Computed values

At the r2SCAN+D4 level, sursassite (Mn$_{2}$Al$_{3}$Si$_{3}$O$_{11}$(OH)$_{3}$) (remark: in its own antiferromagnetic order) shows a magnetic moment of 0.00 μB per atom.
At the LAK level, alpha-GdC$_{2}$ (remark: in its own antiferromagnetic order) shows a magnetic moment of 0.00 μB per atom.
According to revPBE+D3, LuRh$_{2}$ Laves phase has a magnetic moment of 0.00 μB per atom.
At the B3LYP level, brown phase BaNd$_{2}$CuO$_{5}$ (remark: 4f moments left out) shows a magnetic moment of 0.11 μB per atom.
According to revPBE, MnBr2 [P-3m1] (remark: it relaxed far from the starting structure; in its own antiferromagnetic order) has a magnetic moment of 0.00 μB per atom.
At the r2SCAN+rVV10 level, W5Si3-type V$_{5}$Si$_{3}$ shows a magnetic moment of 0.00 μB per atom.
According to BLYP, MnPSe3 [R-3] (remark: it relaxed far from the starting structure; in its own antiferromagnetic order) has a magnetic moment of 0.00 μB per atom.
According to RPBE, Th7Rh3 [P63mc] has a magnetic moment of 0.00 μB per atom.
According to optB88-vdW, CdCl2-type NiI$_{2}$ (remark: in its own antiferromagnetic order) has a magnetic moment of 0.00 μB per atom.
At the BEEF-vdW level, C15 LaPt2 [Fd-3m] shows a magnetic moment of 0.00 μB per atom.
At the PBEsol level, Cr2O3 [R-3c] (remark: in its own antiferromagnetic order) shows a magnetic moment of 0.00 μB per atom.
Experimentally, ZnCr2S4 (Fd-3m) has a saturation moment per atom of 0.8571 μB (single crystal, in a saturating field, 1.5 K, pulsed-field magnetisation). At the LDA level, spinel ZnCr$_{2}$S$_{4}$ [Fd-3m, #227] (remark: in its own antiferromagnetic order) shows a magnetic moment of 0.00 μB per atom.
Experiment gives Y2Fe14B (P42/mnm) a saturation moment per atom of 1.85 μB (tetragonal, 4.2 K). According to PBE0, Y$_{2}$Fe$_{14}$B [P4$_{2}$/mnm, #136] has a magnetic moment of 2.12 μB per atom.
At the LAK level, Cu$_{2}$CoSnS$_{4}$ [I-42m, #121] (remark: in its own antiferromagnetic order) shows a magnetic moment of 0.00 μB per atom.
According to MS2, covellite CuS [P63/mmc] has a magnetic moment of 0.00 μB per atom.
According to HSE06+D3, C15 LaRh2 [Fd-3m] has a magnetic moment of 0.00 μB per atom.
In experiments on FeB (Pnma), the saturation moment per atom is 0.55 μB (beta-FeB type, 4 K, magnetometry). According to r2SCANh, B27 FeB has a magnetic moment of 1.24 μB per atom.
According to HSEsol, NaV$_{2}$O$_{4}$ [C2/c, #15] has a magnetic moment of 0.43 μB per atom.
Experimentally, Co2B (I4/mcm) has a saturation moment per atom of 0.507 μB (printed per 3d atom). At the BLYP level, Co$_{2}$B [I4/mcm, #140] shows a magnetic moment of 0.71 μB per atom.
According to r2SCAN+D3, Yb-211 (BaYb$_{2}$CuO$_{5}$) has a magnetic moment of 0.11 μB per atom.
At the RPBE level, MnB4 [P21/c] shows a magnetic moment of 0.00 μB per atom.
Experimentally, CuAs2O4 (P42/mbc) has a saturation moment per atom of 0.15 μB (tetragonal trippkeite (schafarzikite type), 1.85 K, SQUID magnetization). According to revPBE, CuAs2O4 [P42/mbc] (remark: it relaxed far from the starting structure; in its own antiferromagnetic order) has a magnetic moment of 0.00 μB per atom.
At the BEEF-vdW level, modified-fluorite RuO$_{2}$ shows a magnetic moment of 0.00 μB per atom.
According to OFR2, hexagonal CrH [P63/mmc] has a magnetic moment of 0.00 μB per atom.